Calculated properties

[DFT (PBEsol)] TiGa2 (No. 191): density = 6.793 g/cm^3, mean nearest-neighbor separation = 2.600 angstrom, lattice parameter along the a axis = 4.277 angstrom, lattice constant c = 2.890 angstrom, mean bond length between the Ga site and its 3 nearest neighbours = 2.470 angstrom
[DFT (PBEsol)] RuAl6 (No. 148): density = 4.188 g/cm^3, mean nearest-neighbor separation = 2.691 angstrom, lattice parameter along the a axis = 7.228 angstrom, lattice constant c = 6.914 angstrom, mean bond length between the Ru site and its 12 nearest neighbours = 2.736 angstrom
[DFT (PBEsol)] L12 TiRh3: density = 10.80 g/cm^3, mean nearest-neighbor separation = 2.686 angstrom, lattice parameter along the a axis = 3.799 angstrom, mean bond length between the Ti site and its 12 nearest neighbours = 2.686 angstrom; vs lab value: density = 10.51 g/cm³, a = 3.845 Å (AuCu3 type)
[DFT (PBEsol)] CsCl-type AuY: density = 10.59 g/cm^3, mean nearest-neighbor separation = 3.076 angstrom, lattice parameter along the a axis = 3.552 angstrom, mean bond length between the Au site and its 8 nearest neighbours = 3.076 angstrom; vs lab value: a = 3.559 Å (CsCl type, 298 K)
[DFT (PBEsol)] CaZnC2O6 (R-3): density = 3.505 g/cm^3, mean nearest-neighbor separation = 1.481 angstrom, lattice parameter along the a axis = 4.821 angstrom, lattice constant c = 15.92 angstrom, mean separation ⟨d⟩ between calcium and its 6 closest neighbors = 2.354 angstrom, mean separation ⟨d⟩ between zinc and its 6 closest neighbors = 2.100 angstrom; vs lab value: density = 3.45 g/cm³ (minrecordite, dolomite type, specific gravity), a = 4.818, c = 16.029 Å (minrecordite)
[DFT (PBEsol)] MoCo2Ag (No. 123): density = 10.47 g/cm^3, mean nearest-neighbor separation = 2.572 angstrom, lattice parameter along the a axis = 3.902 angstrom, lattice constant c = 3.352 angstrom, mean bond length between the Mo site and its 12 nearest neighbours = 2.634 angstrom
[DFT (PBEsol)] SrAg2Sn2 (No. 139): density = 7.229 g/cm^3, mean nearest-neighbor separation = 2.914 angstrom, lattice parameter along the a axis = 4.654 angstrom, lattice constant c = 11.47 angstrom, mean bond length between the Sn site and its 5 nearest neighbours = 2.761 angstrom; vs lab value: a = 4.67, c = 11.73 Å (diffraction)
[DFT (PBEsol)] Li3Si (No. 221): density = 1.357 g/cm^3, mean nearest-neighbor separation = 2.766 angstrom, lattice parameter along the a axis = 3.911 angstrom, mean bond length between the Li site and its 12 nearest neighbours = 2.766 angstrom
[DFT (PBEsol)] SrRu2P2 (No. 139): density = 6.568 g/cm^3, mean nearest-neighbor separation = 2.500 angstrom, lattice parameter along the a axis = 4.019 angstrom, lattice constant c = 11.01 angstrom, mean bond length between the Ru site and its 4 nearest neighbours = 2.307 angstrom; vs lab value: a = 4.033, c = 11.135 Å (diffraction)
[DFT (PBEsol)] ordered InSb0.25P0.75 (No. 215): density = 5.076 g/cm^3, mean nearest-neighbor separation = 2.597 angstrom, lattice parameter along the a axis = 6.041 angstrom, mean separation ⟨d⟩ between phosphorus and its 4 closest neighbors = 2.577 angstrom, mean separation ⟨d⟩ between antimony and its 4 closest neighbors = 2.742 angstrom
[DFT (PBEsol)] NiRhAl2 (No. 123): density = 7.174 g/cm^3, mean nearest-neighbor separation = 2.513 angstrom, lattice parameter along the a axis = 2.931 angstrom, lattice constant c = 5.808 angstrom, mean bond length between the Rh site and its 8 nearest neighbours = 2.567 angstrom
[DFT (PBEsol)] K4H3Cl (No. 221): density = 1.601 g/cm^3, mean nearest-neighbor separation = 2.934 angstrom, lattice parameter along the a axis = 5.868 angstrom, mean separation ⟨d⟩ between chlorine and its 6 closest neighbors = 2.934 angstrom, mean separation ⟨d⟩ between hydrogen and its 6 closest neighbors = 2.934 angstrom
[DFT (PBEsol)] BaPb2P2 (No. 164): density = 6.897 g/cm^3, mean nearest-neighbor separation = 2.860 angstrom, lattice parameter along the a axis = 5.063 angstrom, lattice constant c = 6.656 angstrom, mean bond length between the Pb site and its 4 nearest neighbours = 2.909 angstrom
[DFT (PBEsol)] C (No. 227), +0.8% axial strain in the [001] direction: density = 3.541 g/cm^3, mean nearest-neighbor separation = 1.541 angstrom, min. C–1NN distance = 1.541 angstrom, longest C bond length in the first coordination shell = 1.541 angstrom, avg. transverse strain εT = -0.090 %; vs lab value: unstrained C (cubic, Fd-3m): density = 3.51 g/cm³
[DFT (PBEsol)] FeSeS (P2/m), 1 + 1 superlattice: density = 6.347 g/cm^3, mean nearest-neighbor separation = 2.255 angstrom, lattice parameter along the a axis = 4.580 angstrom, length of lattice vector b = 3.452 angstrom, lattice constant c = 5.530 angstrom, β (conventional cell) = 92.54 degrees
[DFT (PBEsol)] CdTe, +1% (001) biaxial strain: density = 5.790 g/cm^3, mean nearest-neighbor separation = 2.817 angstrom, min. Te–1NN distance = 2.817 angstrom, longest Te bond length in the first coordination shell = 2.817 angstrom, strain along the (001) plane normal = -1.363 %; vs lab value: unstrained CdTe (F-43m): density = 5.85 g/cm³ (polycrystal, hot-pressed)
[DFT (PBEsol)] ScPb3S4 (No. 221): density = 6.924 g/cm^3, mean nearest-neighbor separation = 2.878 angstrom, lattice parameter along the a axis = 5.755 angstrom, mean separation ⟨d⟩ between scandium and its 6 closest neighbors = 2.878 angstrom, mean separation ⟨d⟩ between lead and its 6 closest neighbors = 2.878 angstrom
[r2SCAN meta-GGA] Rb2SiF6 (No. 225): density = 3.525 g/cm^3, mean nearest-neighbor separation = 1.989 angstrom, lattice parameter along the a axis = 8.386 angstrom, mean bond length between the Si site and its 6 nearest neighbours = 1.702 angstrom; vs lab value: density = 3.332 g/cm³ (293 K), a = 8.45 Å (K2PtCl6 type)
[DFT (PBEsol)] Ti3Ni2 (No. 164): density = 5.837 g/cm^3, mean nearest-neighbor separation = 2.496 angstrom, lattice parameter along the a axis = 4.085 angstrom, lattice constant c = 5.139 angstrom, average Ti-site bond length (first coordination sphere) = 2.690 angstrom
[DFT (PBEsol)] TaAl (No. 221): density = 10.58 g/cm^3, mean nearest-neighbor separation = 2.768 angstrom, lattice parameter along the a axis = 3.196 angstrom, mean bond length between the Ta site and its 8 nearest neighbours = 2.768 angstrom
[DFT (PBEsol)] LiZnP (No. 216), -1% axial strain in the [001] direction: density = 3.756 g/cm^3, mean nearest-neighbor separation = 2.457 angstrom, min. Zn–1NN distance = 2.457 angstrom, longest Zn bond length in the first coordination shell = 2.457 angstrom, avg. transverse strain εT = 0.225 %
[DFT (PBEsol)] rock-salt LiCl (Fm-3m), +1.2% biaxial strain in the (001) plane: density = 2.137 g/cm^3, mean nearest-neighbor separation = 2.511 angstrom, min. Li–1NN distance = 2.511 angstrom, longest Li bond length in the first coordination shell = 2.561 angstrom, strain along the (001) plane normal = -0.756 %; vs lab value: unstrained LiCl (Fm-3m): density = 2.1 g/cm³ (given as relative density)
[r2SCAN meta-GGA] SnPb2S2Se (No. 139): density = 6.969 g/cm^3, mean nearest-neighbor separation = 2.966 angstrom, lattice parameter along the a axis = 4.235 angstrom, lattice constant c = 17.97 angstrom, mean bond length between the Sn site and its 6 nearest neighbours = 2.975 angstrom
[DFT (PBEsol)] TiTaC2 (P4/mmm): density = 10.01 g/cm^3, mean nearest-neighbor separation = 2.180 angstrom, lattice parameter along the a axis = 3.101 angstrom, lattice constant c = 4.361 angstrom, mean bond length between the Ta site and its 6 nearest neighbours = 2.189 angstrom
[r2SCAN meta-GGA] RuRh3 (No. 221): density = 12.41 g/cm^3, mean nearest-neighbor separation = 2.686 angstrom, lattice parameter along the a axis = 3.799 angstrom, mean separation ⟨d⟩ between rhodium and its 12 closest neighbors = 2.686 angstrom, mean separation ⟨d⟩ between ruthenium and its 12 closest neighbors = 2.686 angstrom
[DFT (PBEsol)] W7Ti (No. 200): density = 17.44 g/cm^3, mean nearest-neighbor separation = 2.584 angstrom, lattice parameter along the a axis = 5.028 angstrom, mean bond length between the Ti site and its 12 nearest neighbours = 2.809 angstrom
[DFT (PBEsol)] Ta2VN3 (No. 187): density = 12.66 g/cm^3, mean nearest-neighbor separation = 2.150 angstrom, lattice parameter along the a axis = 2.870 angstrom, lattice constant c = 8.361 angstrom, mean bond length between the Ta site and its 6 nearest neighbours = 2.197 angstrom
[DFT (PBEsol)] HfZrBSi (P4/mmm): density = 7.787 g/cm^3, mean nearest-neighbor separation = 2.542 angstrom, lattice parameter along the a axis = 3.595 angstrom, lattice constant c = 5.092 angstrom, mean bond length between the B site and its 6 nearest neighbours = 2.543 angstrom
[DFT (PBEsol)] SrCl2 (No. 58): density = 2.700 g/cm^3, mean nearest-neighbor separation = 2.868 angstrom, lattice parameter along the a axis = 6.613 angstrom, lattice constant c = 4.436 angstrom, mean bond length between the Sr site and its 6 nearest neighbours = 2.871 angstrom; vs lab value: SrCl2 (fluorite, Fm-3m): density = 3.052 g/cm³ (300 K, X-ray)
[DFT (PBEsol)] rock-salt ZrC (No. 225): density = 6.737 g/cm^3, mean nearest-neighbor separation = 2.335 angstrom, lattice parameter along the a axis = 4.669 angstrom, mean bond length between the Zr site and its 6 nearest neighbours = 2.335 angstrom; vs lab value: density = 6.46 g/cm³ (B1, directly measured density), a = 4.698 Å (face-centred cubic)
[DFT (PBEsol)] LiCoTe2 (No. 166): density = 6.473 g/cm^3, mean nearest-neighbor separation = 2.654 angstrom, lattice parameter along the a axis = 3.781 angstrom, lattice constant c = 19.95 angstrom, mean bond length between the Te site and its 6 nearest neighbours = 2.758 angstrom
[DFT (PBEsol)] ordered Sn0.5Si0.5O2 (No. 88): density = 5.966 g/cm^3, mean nearest-neighbor separation = 1.736 angstrom, lattice parameter along the a axis = 4.684 angstrom, lattice constant c = 10.70 angstrom, mean bond length between the Sn site and its 8 nearest neighbours = 2.198 angstrom